Computed values

Q: What does LDA give for A15 IrTi₃?
A: The volume is 14.8 Å³/atom.
In experiments on IrTi3 (Pm-3n), the volume is 15.64 Å³/atom (diffraction).